Computed values

VNb4Ge3 [#140] by r2SCAN -> N_4d(E_F) of Nb in states/(eV·Nb atom) 0.46, N_3d(E_F) of V in states/(eV·V atom) 0.45, N_4s(E_F) of Ge in states/(eV·Ge atom) 0.007, N_4p(E_F) of Ge in states/(eV·Ge atom) 0.077
ordered Cs1.5Na0.5ThTe3 [#12] by r²SCAN+rVV10 -> EFG V_zz (Na) 0.60 ×10²¹ V/m², η_Q(Na) 0.07, Na NQCC (absolute value) 1.51 MHz, highest pure quadrupole resonance frequency of sodium 0.758 MHz, EFG V_zz (Th) 8.58 ×10²¹ V/m², η_Q(Th) 0.90
Ni2CaSi [#59] by r2SCAN -> V/N 16.8 Å³ per atom [experiment: Ni2CaSi (P63/mmc): volume = 17.16 Å³/atom (diffraction)]
Ir3CrTi4 [#123] by r²SCAN + SOC -> magnetic anisotropy constant K 0.035 MJ/m³, E_MAE 0.025 meV per magnetic atom
UTlTeO6 [#74] by r2SCAN -> average Bader charge of Tl 0.86 e, average Bader charge of U 2.89 e, average Bader charge of Te 3.50 e, average Bader charge of O -1.21 e
Sc3PdAl2 [P4/mmm] by r2SCAN (remark: metallic, and in good metals electrons carry most of the heat) -> K/G 2.05, v_l 5.90 km s⁻¹, transverse acoustic velocity 3.21 km s⁻¹, average sound velocity 3.58 km s⁻¹, Debye characteristic temperature 401 K, κ_min 0.97 W/(m·K)
UPb2Cs2Te6 [#12] by r²SCAN+rVV10 shifted to the HSE06 gap -> 589 nm index of refraction with vibration direction nearly normal to (001) 2.78, RI at 589 nm (along b) 3.55, n (λ = 589 nm, E at 9° to a) 3.73
AlZnAu2 [#8] by r2SCAN -> reflectivity at 450 nm 65 %, reflectivity at 550 nm 68 %, reflectivity at 633 nm 75 %, reflectivity at 650 nm 76 %